DFT results

1. ordered MgS0.125Se0.875 [#156]: MS1 (remark: doubtful: it includes the strain energy of another functional's geometry) heat of formation -1.4 eV atom⁻¹
2. HfCoGe [#62], -2.4% equibiaxial strain in (001): MACE-MPA-0 (machine-learned potential) mean atomic volume 15 Å³/atom
3. TaNb2CN2 [P3m1]: LDA (remark: doubtful: it includes the strain energy of another functional's geometry) heat of formation -1.3 eV atom⁻¹
4. ordered In0.25Al0.75As [#42]: PBEsol energy relative to the Pmm2 ordering -3.613 meV/atom
5. BaCu2Se2 [Pnma]: GW (G₀W₀@r2SCAN) onset energy of strong light absorption (abs. coeff. 10/μm) 2.178 eV, reflectance R at λ = 589 nm 30.23 %, index of refraction at 589 nm 3.387, Im(ñ) at 589 nm 0.416, index of refraction at 193 nm 2.440, Im(ñ) at 193 nm 1.769
6. C8H32B6CrO2 [#14], external pressure of 1.5 GPa: r2SCAN (remark: not the ground state; doubtful: the cells may be in different spin or electronic states, so their differences needn't come from the stated change) max. atomic spin moment ms 1.960 μB
7. DyAgSe2 [#166]: AM05+U (remark: doubtful: the run may have ended in a false, metastable or unconverged electronic or spin state) magnetization M 1.2 Bohr magnetons per atom
8. SrCd2Bi2 [#164]: r2SCAN D(E) averaged from about 0.2 eV below to about 0.2 eV above EF 0.048 states/eV per atom, Voigt–Reuss–Hill shear modulus 15.65 GPa, Hill-averaged Young's modulus 41.18 GPa, C11 69.00 GPa, C12 27.25 GPa, C13 21.55 GPa
9. NiSiP2 [P-4m2]: r2SCAN lattice constant a 3.472 Å, c 5.519 Å, crystallographic density Dx 3.712 g/cm^3, mean nearest-neighbour (NN) spacing 2.205 Å, shortest Ni–neighbor distance in the first coordination shell 2.191 Å, maximum distance from Ni to its first-shell neighbors 2.191 Å
10. Bi2Mo2O7 [Fd-3m]: r2SCAN magnetization M 0.4 Bohr magnetons per atom
11. NbV2CrN4 [#65]: PBEsol heat of formation -1.0 eV atom⁻¹
12. SrAg2Pd [#63]: r2SCAN computed Eg 0.0 eV
13. Ba4Zr3Se10 [#139]: HISS+SOC computed Eg 0.9 eV
14. MoPd6Au2 [#12]: SOGGA D(E) averaged from about 0.2 eV below to about 0.2 eV above EF 0.976 states/eV per atom
15. C6H4ClNO2 [P1], at 6 GPa: HSE06+D3(BJ) lowest optical phonon frequency at Γ (imaginary shown as negative) 97.33 cm-1
16. Zr5Cu2Zn [#139]: PET-OMat-S (machine-learned potential) lowest optical phonon frequency at Γ (imaginary shown as negative) 82.56 cm-1
17. Ta2ZnC [R-3m]: HSE06 C13 104.7 GPa, C33 283.6 GPa, C44 111.9 GPa, ν (Hill average) 0.275, polycrystalline longitudinal elastic wave velocity vl 5.048 km/s, vt (polycrystal) 2.812 km/s
18. Ba2CaMgCd2Sb2As2 [#8]: PBEsol (remark: doubtful: the gap is so narrow that the bands may be inverted) hole effective mass mh* harmonically averaged over directions 0.173 m0
19. NbMnAl [#194]: r2SCAN magnetization M 0.9 Bohr magnetons per atom
20. C2HCl5 [#62], external pressure of 1.5 GPa: rVV10 hole effective mass mh* harmonically averaged over directions 2.491 m0
21. chalcopyrite silver thiogallate: PBEsol C33 85.30 GPa, C44 25.64 GPa, ν (Hill average) 0.365, polycrystalline longitudinal elastic wave velocity vl 4.587 km/s, vt (polycrystal) 2.115 km/s, Debye temperature ΘD from the average sound velocity 257.4 K; vs experiment: C33 = 75.1 GPa (chalcopyrite), C44 = 24.1 GPa (chalcopyrite, Brillouin scattering), Poisson's ratio = 0.37, Debye temperature = 255 K (T -> 0 K)
22. Cu2MnSiS3Se [#8]: PBEsol0 max. atomic spin moment ms 4.454 μB
23. TiAg2Al [Fm-3m]: r2SCAN B0 127 GPa
24. Hf2C [#164]: PET-MAD-S 1.6 (machine-learned potential) mean atomic volume 16 Å³/atom